DFT results

[WC] titanium dicarbide (TiC2) (P6/mmm): D(E) averaged from about 0.2 eV below to about 0.2 eV above E_F = 0.338 states/eV per atom, mean carrier speed at the Fermi energy = 4.814 10⁵ m/s
[DFT (PBE)] Ti3AlC (Pm-3m), -1.5% biaxial strain parallel to (001): D(E) averaged from about 0.2 eV below to about 0.2 eV above E_F = 0.601 states/eV per atom
[PBEsol+SOC] barium-I: D(E) averaged from about 0.2 eV below to about 0.2 eV above E_F = 1.309 states/eV per atom
[DFT (PBEsol)] TaVC2 (P-3m1): D(E) averaged from about 0.2 eV below to about 0.2 eV above E_F = 0.561 states/eV per atom, mean carrier speed at the Fermi energy = 3.402 10⁵ m/s, Hill shear modulus = 181.6 GPa, isotropic Young's modulus in the Voigt–Reuss–Hill (VRH) scheme = 453.6 GPa, elastic stiffness constant C11 = 512.4 GPa, elastic stiffness constant C12 = 124.0 GPa
[DFT (PBE)] TiAl3 (Cmmm): D(E) averaged from about 0.2 eV below to about 0.2 eV above E_F = 0.548 states/eV per atom, mean carrier speed at the Fermi energy = 4.477 10⁵ m/s
[r2SCAN meta-GGA] fcc La (Fm-3m), -1% biaxial strain in the (001) plane: D(E) averaged from about 0.2 eV below to about 0.2 eV above E_F = 1.802 states/eV per atom, mean carrier speed at the Fermi energy = 4.382 10⁵ m/s, direction-averaged ω_p = 5.583 eV, unscreened plasma energy in the basal plane = 5.571 eV, Drude plasma energy ħω_p along the c axis = 5.609 eV, direction-averaged ρλ = 7.791 10⁻¹⁶ Ω m²
[DFT (PBEsol)] ZrHfC2 (P-6m2): D(E) averaged from about 0.2 eV below to about 0.2 eV above E_F = 0.095 states/eV per atom
[r2SCAN meta-GGA] CsCl-type ScRu: D(E) averaged from about 0.2 eV below to about 0.2 eV above E_F = 0.790 states/eV per atom, mean carrier speed at the Fermi energy = 5.918 10⁵ m/s, Hill shear modulus = 56.20 GPa, isotropic Young's modulus in the Voigt–Reuss–Hill (VRH) scheme = 150.0 GPa, elastic stiffness constant C11 = 259.4 GPa, elastic stiffness constant C12 = 97.17 GPa [experiment: Young's modulus 155 GPa (B2)]
[WC] PtCuAl3 (P3m1): D(E) averaged from about 0.2 eV below to about 0.2 eV above E_F = 0.201 states/eV per atom
[revTPSS] YPd2Sn (Fm-3m): D(E) averaged from about 0.2 eV below to about 0.2 eV above E_F = 0.496 states/eV per atom, mean carrier speed at the Fermi energy = 5.067 10⁵ m/s
[DFT (PBEsol)] HfZrCN (P4/mmm): D(E) averaged from about 0.2 eV below to about 0.2 eV above E_F = 0.235 states/eV per atom, mean carrier speed at the Fermi energy = 8.495 10⁵ m/s, Hill shear modulus = 192.3 GPa, isotropic Young's modulus in the Voigt–Reuss–Hill (VRH) scheme = 463.1 GPa, elastic stiffness constant C11 = 508.2 GPa, elastic stiffness constant C12 = 164.5 GPa
[r2SCAN meta-GGA] ruthenium dioxide (RuO2) (P42/mnm): D(E) averaged from about 0.2 eV below to about 0.2 eV above E_F = 0.485 states/eV per atom, direction-averaged ω_p = 3.471 eV, unscreened plasma energy in the basal plane = 3.517 eV, Drude plasma energy ħω_p along the c axis = 3.377 eV, direction-averaged ρλ = 13.57 10⁻¹⁶ Ω m², product of resistivity and electron mean free path in the ab plane = 13.31 10⁻¹⁶ Ω m² [experiment: plasma energy 5.22 eV (Drude term of Drude-Lorentz fit, bulk), plasma energy 3.16 eV (in the basal plane, for light polarised along a, at 10 K and at room temperature, from optical reflectivity, on a single crystal)]
[DFT-LDA] yttrium nickel borocarbide (YNi2B2C) (I4/mmm): D(E) averaged from about 0.2 eV below to about 0.2 eV above E_F = 0.447 states/eV per atom
[DFT (PBEsol)] CsCl-type ruthenium aluminide, biaxially strained by -3% in the (001) plane, cell otherwise fixed: D(E) averaged from about 0.2 eV below to about 0.2 eV above E_F = 0.703 states/eV per atom, mean carrier speed at the Fermi energy = 6.100 10⁵ m/s, direction-averaged ω_p = 8.296 eV, unscreened plasma energy in the basal plane = 8.291 eV, Drude plasma energy ħω_p along the c axis = 8.307 eV, direction-averaged ρλ = 5.311 10⁻¹⁶ Ω m²
[DFT (PBE)] MoPt (Pmma): D(E) averaged from about 0.2 eV below to about 0.2 eV above E_F = 0.758 states/eV per atom, mean carrier speed at the Fermi energy = 3.652 10⁵ m/s
[r2SCAN meta-GGA] TiAgAl2 (P3m1): D(E) averaged from about 0.2 eV below to about 0.2 eV above E_F = 0.888 states/eV per atom, mean carrier speed at the Fermi energy = 2.422 10⁵ m/s, direction-averaged ω_p = 3.652 eV, unscreened plasma energy in the basal plane = 3.781 eV, Drude plasma energy ħω_p along the c axis = 3.380 eV, direction-averaged ρλ = 11.61 10⁻¹⁶ Ω m²